Simulation summary

Ca3 O7 Ti2 (I4/mmm, tetragonal) was studied in vdW-DF-cx (remark: doubtful: it includes the strain energy of another functional's geometry), where its formation energy per atom equals -3.42 eV per atom. When Ca3 O7 Ti2 (Cmc21) is measured, the formation enthalpy is -3950.5 kJ/mol (298 K).
Ba3 Nb2 O9 Sr1 (P$\bar{3}$m1, trigonal) was studied in MACE-MPA-0 (machine-learned potential), where its atomic volume equals 16.4 Å³ per atom. Measurements on Ba3 Nb2 O9 Sr1 (P63/mmc) find a volume of 16.33 Å³/atom (diffraction).
S1 Sb2 Te2 (P2/m, monoclinic) (+2% uniaxial deformation along [010]) was studied in r2SCAN+D3(BJ) (remark: doubtful: the gap is so narrow that the bands may be crossed or inverted), where its calculated minimum direct band gap equals 0.284 eV.
WN (tungsten mononitride) (Pnma, orthorhombic) was studied in DFT (r2SCAN), where its density ρ equals 16.06 g/cm3, its mean nearest-neighbour distance equals 2.176 angstrom, its cell parameter a equals 5.732 angstrom, its length of lattice vector b equals 2.853 angstrom, its lattice parameter c equals 5.003 angstrom and its average distance from the W site to its 6 nearest neighbors equals 2.197 angstrom. Experimentally, WN (hexagonal, P-6m2) has a density of 15940 kg/m³.
AuCu3-type PuAl$_3$ (+4.5% biaxial strain in (001), no Poisson relaxation) was studied in DFT (r2SCAN), where its average DOS within approximately ±0.4 eV of the Fermi level equals 0.989 states/eV per atom, its maximum local spin moment equals 5.207 μB, its total energy per atom referenced to zero strain equals 41.83 meV per atom and its average in-plane normal stress (+ tensile, − compressive) equals 7.339 GPa.
Within DFT-PBEsol, CdPb3Se2Te2 (R3m) (on the lattice of MgPb3Se2Te2) is found to have a hole effective mass (harmonic mean over directions) of 0.277 m0.
Within DFT-PBEsol, CoNi4Ag3 (Cmm2) (on the lattice of CoNi4Cu3) is found to have a magnetic moment of 0.37 μB/atom.
Within GFN1-xTB (tight binding), Ti (R-3m) is found to have an atomic volume of 18.2 Å³ per atom. When Ti (P63/mmc) is measured, the volume is 17.64 Å³/atom (diffraction).
Mg1 Ni9 Y2 (R3m, rhombohedral) (+0.75% isotropic strain within the (10$\bar{1}$0) plane) was studied in DFT (r2SCAN) (remark: doubtful), where its atomic volume equals 13.7 Å³ per atom.
Bi3 O2 S3 (I4/mmm, tetragonal) was studied in r2SCAN+D3(BJ), where its calculated minimum direct band gap equals 0.541 eV.
Ga2 Ir1 La1 (Cmcm, orthorhombic) was studied in DFT-PBEsol, where its B$_0$ equals 104 GPa.
Au1 In2 (I4/mcm, tetragonal) was studied in optB88-vdW, where its average DOS within approximately ±0.2 eV of the Fermi level equals 0.385 states/eV per atom.
Within rVV10, B2 In1 N3 (P6$_3$/m, hexagonal) (at a pressure of 1 GPa) is found to have a hole effective mass (harmonic mean over directions) of 1.689 m0.
Al1 O6 Ru1 Sr2 (Fm$\bar{3}$m, cubic) (+1% isotropic strain within the (001) plane) was studied in PBEsol+DMFT (remark: not the ground state), where its largest paramagnetic-state d-shell local moment at long times equals 2.302 μB and its largest instantaneous d-shell magnetic moment equals 2.624 μB.
Co1 Mn3 Ni1 Pt1 (P4mm, tetragonal) was studied in WC, where its magnetic moment equals 2.22 μB/atom.
Within DFT (r2SCAN), Mg4 S1 Se1 Te2 (P$\bar{4}$m2, tetragonal) is found to have a calculated VBM–CBM gap of 2.42 eV.